Computed values

DFT (PBEsol) gives Zn4STe3 [I-42m] a ΔEf of -0.5 eV per atom.

DFT (PBEsol) predicts that the (110) surface of Cu2HfS3 [C2/m] (3.6 Å film) has an E_vac − E_CBM of 4.3 eV.

DFT (PBEsol) gives CaAu₈Al₄ [C2/m] a density of states N(E) averaged over approximately EF ± 0.4 eV of 0.307 states/eV per atom.

DFT (r2SCAN) gives the (001) face of ThCrS₃ [Pnma] (5.8 Å thick film) (remark: not the ground state) a max. atomic spin moment ms of 3.420 μB.

r²SCAN+SOC predicts that the (110) face of Li₂MgIn [Fm-3m] (9.4 Å thick film) has a work function Φ of 3.6 eV.

r²SCAN+rVV10 predicts that MnFe2Ni2 [R-3m] has a density of states N(E) averaged over approximately EF ± 0.2 eV of 0.780 states/eV per atom, a spin polarization around the Fermi energy of -63.24 % and a max. atomic spin moment ms of 3.662 μB.

DD-r²SCANH predicts that a neutral H interstitial in SrCa2CuF8 [P-1] (36-atom cell) has a total spin magnetic moment of the cell of 2 μB and a max. atomic spin moment ms of 0.898 μB.

DFT (r2SCAN) gives substitutional Ge on the C site (site 3 of 8) in Ta₃Si₅C₈ [P3m1] (with 12.5% germanium) a lattice parameter a of 3.203 angstrom, a lattice constant c of 22.88 angstrom, an average nearest-neighbor distance at the 4-coordinate dopant site of 2.420 angstrom and a relative variation of the volume per atom of 7.688 %.

r²SCAN+D3(BJ) gives Sn₄PtS₈Se₂ [P3m1] a lattice parameter a of 3.669 angstrom and a lattice constant c of 29.25 angstrom.

rev-vdW-DF2 gives substitutional Bi on the Al site in C54 RuAl₂ (1 out of 16) (remark: doubtful: it includes the strain energy of another functional's geometry) an energy of substitution of 4.0 eV.

DFT (PBEsol) gives a sheet of SnSe [P21/m] (1 layer) (remark: doubtful: the cells may differ in a second way, such as a distortion that only some of them made, so their differences needn't come from the stated change) an E_vac − E_VBM of 4.3 eV. In the lab, SnSe (orthorhombic (GeS-type, Pnma)) shows an ionisation energy of 4.92 eV ((100) face, XPS secondary cut-off).

r²SCAN+rVV10 predicts that a neutral As-site vacancy (site 1 of 7) in Ga₄Al₄As₇Sb [Cm] (pure-element reservoirs, 32-atom supercell) (remark: doubtful: it includes the strain energy of another functional's geometry) has a defect formation enthalpy ΔHf of 3.5 eV.

DFT (r2SCAN) predicts that the (100) surface of Ag2In2Sn [P4/mbm] (16.4 Å film) (remark: doubtful: it includes the strain energy of another functional's geometry) has a γ_surf of 0.4 J/m2.

MACE-MPA-0 (machine-learned potential) predicts that a neutral N interstitial in In4GaAlN6 [P3] (36-atom cell, from the pure elements) has a defect formation enthalpy ΔHf of 2.5 eV.

DFT (r2SCAN) gives the (010) surface of RbSr2TaO5 [Immm] (6.2 Å film) an E_vac − E_VBM of 4.9 eV.

DFT (PBEsol) gives the (100) face of AcZnAsO [P4/nmm] (8.3 Å thick film) an E_vac − E_VBM of 3.7 eV.